Calculated properties

rev-vdW-DF2 gives trigonal Hf2SSe2Te in P3m1, No. 156 (at 0.5 GPa) a density of states N(E) averaged over approximately E_F ± 0.2 eV of 0.166 states/eV per atom.
PBE+D3(BJ) predicts that monoclinic MoSTe in Cm, No. 8 (+3% strain applied along the [001] axis) has a longest center-to-vertex distance in the S coordination polyhedron of 2.424 angstrom and an average strain perpendicular to the loading direction of -0.826 %.
PBEsol predicts that tetragonal Al3RuTi2 in I-4m2, No. 119 (biaxially strained by +2.4% in the (001) plane) has an atomic volume of 15.6 Å^3/atom.
HSE06 gives a sheet of bismuth sulfide (+2% equibiaxial in-plane strain) an electron affinity (EA) of 4.43 eV.
PBE predicts that tetragonal KNb2O6Rb in P4/mmm, No. 123 (-0.8% strain applied along the [001] axis) has a computed E_g of 1.46 eV.
PBEsol predicts that trigonal GaInPSb in P3m1, No. 156 has a ρ_calc of 5.206 g/cm3, a mean nearest-neighbour (NN) spacing of 2.482 angstrom, a unit-cell parameter a of 4.224 angstrom, a lattice parameter c of 6.961 angstrom and a mean P-site bond distance (CN = 4) of 2.523 angstrom.
AM05 predicts that PbTi3Ge4 in Amm2 (on the lattice of PbSi3Ge4) has a computed E_g of 0.00 eV.
SevenNet-0 (machine-learned potential) gives rhombohedral Fe4Ni in R-3m, No. 166 a lowest q = 0 optical phonon frequency ν_opt (minus sign if imaginary) of 71.34 1/cm.
Experimentally, unstrained BaNiF4 (Cmc21) has a volume of 14.59 Å³/atom (296 K, diffraction). PBEsol predicts that orthorhombic barium nickel fluoride in Cmc21, No. 36 (-1.5% strain applied along the [100] axis) has an atomic volume of 14.2 Å^3/atom.
r²SCAN+D3(BJ)-ATM predicts that BiNbC2 in P63mc has an enthalpy of formation of 0.66 eV/atom.
PBEsol gives trigonal Al2As2GaN in P3m1, No. 156 a ρ_calc of 4.242 g/cm3, a mean nearest-neighbour (NN) spacing of 2.185 angstrom, a unit-cell parameter a of 3.748 angstrom, a lattice parameter c of 9.251 angstrom and a mean As-site bond distance (CN = 4) of 2.395 angstrom.
PBEsol predicts that hexagonal PbTe2Zn in P63mc, No. 186 has a computed minimum direct energy gap of 0.865 eV.